Calculated properties

Crystal; Symmetry; Case; measured; Theory; Remark; Result
K2PbSSe; No. 11; (010) surface, 8.6 Å film; -; PET-OMat-S (machine-learned potential); -; surface energy 0.1 J/m²
Hf2Te3; No. 11; (100) surface, 13.9 Å film; -; r2SCAN+SOC; doubtful; density of states within about 0.2 eV of the Fermi level 0.224 states/eV per atom
Sc3SiSe2; No. 15; -; -; r²SCAN; -; density of states within about 0.4 eV of the Fermi level 0.332 states/eV per atom
ZrW2O8 (zirconium tungstate); No. 164; -; ZrW2O8 (P213): band gap = 4.0 eV; HSE12s+SOC; -; computed smallest direct gap 5.047 eV
Co2Pt2Cu3; No. 12; (001) surface, 11.9 Å film; -; GGA-PBEsol; -; "density of states within about 0.2 eV of the Fermi level 0.993 states/eV per atom; spin polarisation near the Fermi level -60.42 %; largest spin moment on one atom 1.859 μB"
ordered Cd0.5Zn0.5Se0.25Te0.75; No. 115; Sb replacing Te (SbTe) (next to 2 Cd and 2 Zn), 1 in 12; -; HSE; -; "computed widest gap near the Fermi level 1.163 eV; computed gap between filled and empty levels 0.000 eV"
Cr3B2; No. 127; (101) surface, 7.6 Å film; -; HISS; -; density of states within about 0.2 eV of the Fermi level 0.269 states/eV per atom
LaPO4 (lanthanum(III) phosphate); No. 180; neutral P self-interstitial (P_i), 36-atom cell; -; HSE; -; largest shift of a host atom 2.583 Å